First-principles data

r2SCAN meta-GGA run on LiScCl2 (space group P63/mmc) finished: density = 2.92 g/cm3, E_coh = 3.73 eV/atom
r2SCANh run on M'-O4TaY (space group P2/c, No. 13) finished: calculated lowest direct bandgap = 5.90 eV, bandgap calculated with spin–orbit coupling (SOC) = 5.47 eV, density = 7.58 g/cm3, formation energy with respect to competing phases = -68 meV per atom [expt.: optical gap = 5.1 eV (at an unstated temperature, from absorption and luminescence, on a powder); O4TaY (C2/c): band gap = 5.0 eV (transmittance); O4TaY (M' monoclinic, P2/c): density = 7.55 g/cm³ (lightly doped phosphor)]
HSE06 hybrid DFT run on FO2Ru (space group C2/c, No. 15) finished: calculated lowest direct bandgap = 1.15 eV
r2SCAN+rVV10 run on I7WZr (space group Cm, No. 8) finished: formation energy per atom = -0.61 eV/atom
r2SCAN+U run on BeCrO4 (space group Cc, No. 9) finished: formation energy per atom = -2.04 eV/atom
r2SCAN+U run on CaMnO2 (space group Pmmn) finished: density = 4.29 g/cm3
r2SCAN+rVV10 run on Tl2ZnBr4 (space group Pnma) finished: formation energy per atom = -0.99 eV/atom
HSE06 hybrid DFT run on LaMnAsO6 (space group P312) finished: calculated lowest direct bandgap = 4.43 eV
DFT (PBE) run on Na2NiCl6 (space group Fm-3m) finished: net magnetization = 0.00 Bohr magnetons per atom
r2SCAN meta-GGA run on AgInS6Sn2 (space group C2/m, No. 12) (remark: without LO-TO splitting) finished: highest optical phonon frequency at Γ = 312 cm-1
r2SCAN meta-GGA run on BeCs4F4Se (space group P3m1, No. 156) finished: formation energy per atom = -2.66 eV/atom
r2SCAN+U run on F6NaV2 (space group P4_2/mnm, No. 136) finished: net magnetization = 0.56 Bohr magnetons per atom
DFT (PBE) run on primitive tetragonal B4Rh4Y finished: density = 8.53 g/cm3, formation energy with respect to competing phases = 8 meV per atom, E_coh = 6.38 eV/atom, density of states at the Fermi energy = 0.50 per eV per atom
r2SCAN meta-GGA run on MoReV2 (space group Fm-3m, No. 225) finished: mean atomic volume = 14.0 Å³/atom
DFT (PBE) run on Al2LiRu (space group Fm-3m, No. 225) finished: calculated band-gap energy = 0.00 eV
r2SCAN meta-GGA run on AcNpO4 (space group C2/c, No. 15) finished: bulk elastic modulus = 92 GPa
r2SCAN meta-GGA run on CuO4W (space group P2_1, No. 4) finished: formation energy per atom = -1.71 eV/atom [expt.: CuO4W (P-1): formation enthalpy = -1105 kJ/mol (298 K)]
r2SCAN+rVV10 run on KYGeS4 (space group P21) finished: density = 3.14 g/cm3, formation energy with respect to competing phases = -22 meV per atom, E_coh = 4.56 eV/atom
r2SCAN meta-GGA run on C15b CaMgNi4 finished: net magnetization = 0.22 Bohr magnetons per atom
r2SCAN+rVV10 run on GdPt2Sn (space group P6_3/mmc, No. 194) (remark: the magnetic order is undecided) finished: net magnetization = 1.80 Bohr magnetons per atom
DFT (PBE) run on BeGeNa2O4 (space group I-4, No. 82) finished: calculated lowest direct bandgap = 3.90 eV
r2SCAN+U run on ClCr2F5 (space group C2, No. 5) finished: current spin polarization along the optimal direction = 0.0 %, largest altermagnetic band splitting = 0.00 eV, mean altermagnetic band splitting = 0.000 eV, altermagnetic (AM) stabilisation energy ΔE = min(E_non-AM) − min(EAM) = -1.8 meV per magnetic atom
r2SCAN meta-GGA run on Ba3P4 (space group Fdd2) finished: net magnetization = 0.00 Bohr magnetons per atom
r2SCAN+U run on Cs4F10Fe3 (space group Cmce, No. 64) finished: largest altermagnetic band splitting = 0.00 eV, mean altermagnetic band splitting = 0.000 eV, altermagnetic (AM) stabilisation energy ΔE = min(E_non-AM) − min(EAM) = 0.0 meV per magnetic atom
r2SCAN+rVV10 run on Br6Cs2LaLi (space group R-3m, No. 166) finished: mean atomic volume = 35.3 Å³/atom
DFT (PBE) run on Ge2N2Sr3 (space group P2_1/m, No. 11) finished: net magnetization = 0.00 Bohr magnetons per atom
r2SCAN+U run on LiMgFeV2O8 (space group Cm) finished: mean atomic volume = 11.3 Å³/atom
r2SCAN meta-GGA run on Mn4WN5 (space group P21) finished: density = 6.36 g/cm3, E_coh = 5.04 eV/atom
derived from the RPA on formation and cohesion (on PBEsol's orbitals) run on YVB4 (space group Pbam) finished: mass-specific heat of formation −ΔHf/m from the RPA = 2.409 kJ/g
r2SCAN+rVV10 run on BeI2 (space group I-42d, No. 122), no spin finished: bulk elastic modulus = 17 GPa
r2SCAN+rVV10 run on AuNa2 (space group I4/mcm, No. 140) finished: density = 5.50 g/cm3, formation energy with respect to competing phases = -8 meV per atom, E_coh = 2.26 eV/atom, density of states at the Fermi energy = 0.29 per eV per atom
PBE+U linear response, mean field run on AgMn2O4 (space group P2/m, No. 10), transition: Curie finished: mean-field TC from linear-response exchange parameters = 264 K